Calculated properties

ordered CrBr₁.₅Cl₁.₅, free-standing 2D crystal by PBE+rVV10L+U -> magnetic moment 0.8 μB per atom
tetragonal HfGe₅N₈ (#82), neutral interstitial H (Hᵢ), 28-atom simulation cell by DFT (PBEsol) -> calculated widest gap near the Fermi level 1.086 eV, calculated gap between filled and empty levels 0.000 eV
Al6As2PSb3 (Cm), (010) surface, 18.7 Å film by DFT (PBE) -> ionization energy 4.8 eV
rhombohedral NaBiS₂ (#166), (112̄0)-oriented surface, slab thickness = 6.0 Å by PBE+D3 -> calculated smallest direct gap 0.503 eV; vs lab value: NaBiS2 (alloy, Fm-3m): band gap = 1.4 eV (nanostructure, optical absorption)
L12 MnPt₃, (1 1 1)-oriented surface, slab thickness = 4.5 Å by PW91 (remark: doubtful: it includes the strain energy of another functional's geometry) -> surface energy 1.7 J/m²
rhombohedral GeSb₂STe₃ (#160), free-standing 2D crystal, 2L by DFT (LDA) (remark: doubtful) -> electron affinity 4.2 eV
tetragonal Nb₅VAs₂ (#115) by DFT (PBEsol) -> volume 16 Å³ per atom
wurtzite CdSe (P63mc), neutral Cd vacancy, 36-atom cell, Se-rich by MACE-MPA-0 (machine-learned potential) -> formation energy 0.7 eV
Ag2CuSn (Pmn21), (100) surface, 4.6 Å film by PET-MAD-S 1.6 (machine-learned potential) -> surface energy 0.8 J/m²
monoclinic ordered Hf₀.₆Zr₀.₄N (#12) by DFT (r2SCAN) -> lattice constant a 5.551 Å, lattice constant b 3.205 Å, lattice constant c 13.32 Å
α-SnSe (#62) by rev-vdW-DF2 -> calculated widest gap near the Fermi level 0.553 eV, calculated gap between filled and empty levels 0.553 eV; vs lab value: band gap = 0.9 eV (approximate)
monoclinic Ag₃Cu₅O₄ (#6), N dopant on an O site (N_O) (next to 1 Cu), 25% N substitution by DFT (PBEsol) -> lattice constant a 4.408 Å, lattice constant b 6.356 Å, lattice constant c 6.058 Å, mean distance from the doped site to its nearest neighbour 1.780 Å, change in volume per atom -1.166 %
Sn3Ge2Si (P3m1), neutral Ge vacancy (next to 1 Ge and 3 Sn), 24-atom cell by DFT (PBEsol) -> mean outward shift of the defect site's first shell of neighbours -0.452 Å, largest shift of a host atom 0.506 Å
tetragonal LiSc₂Ga₂ (#127) by rev-vdW-DF2 -> density of states within about 0.4 eV of the Fermi level 0.756 states/eV per atom
trigonal GeSi₄C (#156) by RPBE -> density of states within about 0.4 eV of the Fermi level 0.099 states/eV per atom
tetragonal KAuF₄ (#140), Cl dopant on a F site (Cl_F), site fraction 1/16 by SevenNet-0 (machine-learned potential) -> substitution energy 1.4 eV